Task: estimate the HSE06 hybrid DFT result for Cd3BeS2Te2 (space group Pm, #6) (-0.75% equibiaxial strain in (001)).
Answer: longest Te bond length in the first coordination shell 2.862 angstrom and εzz (z normal to the (001) plane) 0.540 %

Task: estimate the HSE06 hybrid DFT result for Cs2SiS3 (space group C2/m, #12) (ε = +3% along [100], all other strain components zero).
Answer: calculated minimum direct band gap 4.079 eV, strain energy 2.134 meV atom⁻¹ and uniaxial normal stress (compression negative) 0.676 GPa

Measurements on HfCl4 (P2/c) find a volume of 27.35 Å³/atom (diffraction).
Q: What does rVV10 give for hafnium(IV) chloride (HfCl4) (space group P2/c, #13)?
A: The volume is 26.7 Å^3/atom.

Q: What does rMS-RPBEl give for vanadium diboride (VB2) (space group R-3m, #166)?
A: The density of states within about 0.2 eV of the Fermi energy is 0.194 states/eV per atom.

Q: What does MACE-MPA-0 (machine-learned potential) give for SrPbTeO6 (space group P312) (on the lattice of SrSnTeO6)?
A: The Hill shear modulus is 37.12 GPa, the Hill Young's modulus EH is 99.00 GPa, the C11 is 200.9 GPa, the C12 is 122.7 GPa, the C13 is 54.33 GPa and the C33 is 108.2 GPa.

Task: estimate the MACE-MPA-0 (machine-learned potential) result for SrCaSn2O6 (space group P4/mmm, #123).
Answer: incompressibility 146 GPa

Q: What does r2SCAN meta-GGA give for AgTeS2 (space group Pmn21) (at 1 GPa)?
A: The density of states within about 0.2 eV of the Fermi energy is 0.191 states/eV per atom.

Task: estimate the BEEF-vdW result for MnFePtCo (space group Imm2, #44) (-2.4% [100] uniaxial strain).
Answer: net magnetization 0.00 Bohr magnetons per atom

Q: What does DFT (PBEsol) give for Ni3Te4 (space group R-3m)?
A: The density of states within about 0.2 eV of the Fermi energy is 0.689 states/eV per atom, the Hill shear modulus is 23.27 GPa, the Hill Young's modulus EH is 63.64 GPa, the Voigt-Reuss-Hill Poisson ratio ν_VRH is 0.367, the longitudinal wave velocity of the polycrystalline aggregate is 3.654 km/s and the polycrystalline shear wave velocity is 1.672 km/s.

Task: estimate the r2SCAN meta-GGA result for BaCoBi2 (space group Cmcm, #63) (ferromagnetically ordered).
Answer: calculated Eg 0.00 eV

Q: What does mBEEF give for Pd2AuCuSn4 (space group P-3m1, #164) (remark: doubtful)?
A: The density of states within about 0.2 eV of the Fermi energy is 0.349 states/eV per atom.

Experiment gives TaPtSi (Pnma) a Debye temperature of 318 K (polycrystal, calorimetric, low-temperature specific heat).
Task: estimate the DFT (PBEsol) result for TaPtSi (space group Pnma, #62).
Answer: Debye temperature from elastic wave velocities 320.2 K

Task: estimate the r2SCAN meta-GGA result for LaCuSbS (space group R-3m, #166).
Answer: E_f -1.17 eV atom⁻¹

Q: What does DFT (PBEsol) give for Fe2Sn (space group P-3m1, #164)?
A: The C12 is 101.2 GPa, the C13 is 96.89 GPa, the C33 is 196.2 GPa, the C44 is 42.98 GPa, the maximum spin magnetic moment on a single atom is 2.307 μ_B and the Voigt-Reuss-Hill Poisson ratio ν_VRH is 0.388.

Task: estimate the r2SCAN meta-GGA result for TiFeAs (space group P-62m, #189).
Answer: volume 13.3 Å^3/atom

Q: What does HISS give for MnFe (space group P-6m2, #187) (P-6m2 configuration, 64% heteroatomic pairs) (remark: doubtful: it includes the strain energy of another functional's geometry)?
A: The energy difference ΔE with respect to the P-3m1 ordered configuration is -2504 meV atom⁻¹.

Task: estimate the r2SCAN meta-GGA result for AgInSe2 (space group P42/m) (-1% uniaxial strain along [100]).
Answer: CBM effective mass 0.41 m₀

Q: What does HSE06 hybrid DFT give for Cr3Zn3O8 (space group R-3m, #166) (parallel magnetic moments)?
A: The net magnetization is 0.57 Bohr magnetons per atom.

Task: estimate the r2SCAN meta-GGA result for Ta2SnSe4 (space group Imm2).
Answer: longest Sn bond length in the first coordination shell 3.456 angstrom

Task: estimate the r2SCAN+rVV10 result for Zr6CO2 (space group P-31m, #162) (lattice fixed to that of Ti6CO2).
Answer: calculated Eg 0.00 eV

Q: What does PET-OMat-S (machine-learned potential) give for MnPt3Ni12 (space group P4/mmm) (remark: without LO-TO splitting)?
A: The highest optical phonon frequency at Γ is 271 cm⁻¹.

Task: estimate the RPA@r2SCAN result for CdHgSe2 (space group R-3m, #166).
Answer: energy difference ΔE with respect to the P4/mmm ordered configuration 13.07 meV atom⁻¹

Q: What does HSE06 hybrid DFT give for LaScGeN2O2 (space group P3m1, #156)?
A: The E_f is -1.71 eV atom⁻¹.

Q: What does DFT (PBEsol) give for Sr2LuIn3O8 (space group R-3m)?
A: The volume is 15.3 Å^3/atom.

Task: estimate the DFT (PBEsol) result for Fe8Co3Pt2Ni3 (space group Amm2, #38) (+1.6% equibiaxial strain in (100)).
Answer: a 2.556 angstrom, lattice constant b 5.211 angstrom, cell parameter along the c axis 28.24 angstrom, calculated density 10.51 g/cm^3, mean distance to the closest neighbouring atom 2.505 angstrom and shortest Co–neighbor distance in the first coordination shell 2.462 angstrom

Q: What does r2SCAN meta-GGA give for In3BP4 (space group Imm2, #44) (-1.2% equibiaxial strain in (001))?
A: The volume is 22.6 Å^3/atom.

Q: What does PET-OMat-S (machine-learned potential) give for W2Ru5Co (space group Amm2, #38)?
A: The Hill shear modulus is 141.7 GPa, the Hill Young's modulus EH is 364.6 GPa, the Voigt-Reuss-Hill Poisson ratio ν_VRH is 0.287, the longitudinal wave velocity of the polycrystalline aggregate is 5.830 km/s, the polycrystalline shear wave velocity is 3.188 km/s and the Debye temperature from elastic wave velocities is 440.4 K.

Q: What does r2SCAN meta-GGA give for UCo2Ge2 (space group I4/mmm, #139) (ε_biax = +2.4% in the (001) plane, all other strains zero) (remark: doubtful)?
A: The strain energy is 14.13 meV atom⁻¹ and the average in-plane normal stress (+ tensile, − compressive) is 5.548 GPa.

Q: What does r2SCAN meta-GGA give for TaNb2MoW12 (space group Fmmm, #69)?
A: The longest Ta bond length in the first coordination shell is 2.765 angstrom.

Task: estimate the PBEsol+D3(BJ) result for C10H6Tl2F4N4 (space group C2/m, #12) (external pressure of 4 GPa).
Answer: calculated Eg 1.66 eV

Task: estimate the DFT-LDA result for Ti4RuRh (space group P4/mmm, #123) (remark: doubtful: it includes the strain energy of another functional's geometry).
Answer: E_f -0.57 eV atom⁻¹

Q: What does HSE06 hybrid DFT give for La6GeTe3S2 (space group C2/m, #12) (ε = +2.4% along [010], all other strain components zero)?
A: The density of states within about 0.4 eV of the Fermi energy is 0.376 states/eV per atom, the strain energy is 5.815 meV atom⁻¹ and the uniaxial normal stress (compression negative) is 2.467 GPa.